DFT results

rVV10 predicts that ZrTe₂ [R-3m, rhombohedral] (ε_biax = +1% in the (0001) plane) has a DOS within ~0.2 eV of EF of 0.287 states/eV per atom, a mean Fermi speed of 4.263 10⁵ m/s, an energy difference ΔE with respect to the unstrained lattice of 1.217 meV atom⁻¹ and a mean in-plane stress σ∥ (positive = tensile) of 0.667 GPa. r2SCAN+D4 predicts that Cs₃RbCu₂P₂ [Pm, monoclinic] (ε_biax = -3.6% in the (100) plane) has a computed Eg^dir of 1.161 eV. r2SCAN meta-GGA predicts that SrZn₂O₃ [Cmmm, orthorhombic] (remark: doubtful) has a hole effective mass (harmonic mean over directions) of 0.888 mₑ. BLYP predicts that PbCd₃Se₂Te₂ [Amm2, orthorhombic] has a computed bandgap of 0.88 eV. HSE06 hybrid DFT predicts that MgHg₃RhNi [C2/m, monoclinic] (under 12 GPa) has a DOS within ~0.2 eV of EF of 0.322 states/eV per atom. PET-OMAD-S (machine-learned potential) gives TaVC2 [Pmmn] (remark: without LO-TO splitting) a top zone-centre optical mode of 693 cm^-1. DFT (PBEsol) gives 10H-ZnS [P63mc] (+0.75% biaxial strain in the (11-20) plane) an atomic volume of 19.4 Å³/atom. When unstrained ZnS (10-layer polytype, P63mc) is measured, the volume is 19.76 Å³/atom (diffraction). HSE12 gives Ag4CaSb2 [R-3m] a computed bandgap of 0.00 eV. r2SCAN+SOC gives TaAs2 [P4/nmm] an atomic volume of 17.7 Å³/atom. PBEsol+DMFT gives Cu2TiP2 [P-3m1] a largest long-lived d-shell local moment in the paramagnetic state of 0.115 μ_B, a largest instantaneous d-shell magnetic moment of 1.583 μ_B and a quasiparticle mass enhancement of 1.135. r2SCAN meta-GGA predicts that zinc-blende GaN [F-43m, cubic] (ε_biax = -1.2% in the (110) plane) has an ε(0) of 9.7. Experimentally, unstrained GaN (zincblende, F-43m) has a static permittivity of 9.4 (300 K). MACE-MPA-0+D3(BJ) (machine-learned potential) predicts that SrGa4Se7 [C2/c] has a Hill shear modulus of 12.73 GPa, a Young's modulus (Voigt–Reuss–Hill average) of 33.41 GPa, a Voigt-Reuss-Hill Poisson ratio ν_VRH of 0.312, a speed of sound (longitudinal, polycrystalline) of 3.182 km/s, a transverse wave speed cT in a polycrystalline solid of 1.662 km/s and a Debye temperature from elastic wave velocities of 183.2 K.